Computed values

DFT-r2SCAN run on ordered Zn0.25Hg0.75Te (space group Amm2) finished: V/N = 33.7 Å^3/atom
DFT-r2SCAN run on post-perovskite calcium stannate, [100] axis strained uniaxially by +2% finished: V/N = 12.3 Å^3/atom [experiment: unstrained CaSnO3 (Pm-3m): volume = 10.97 Å³/atom (diffraction)]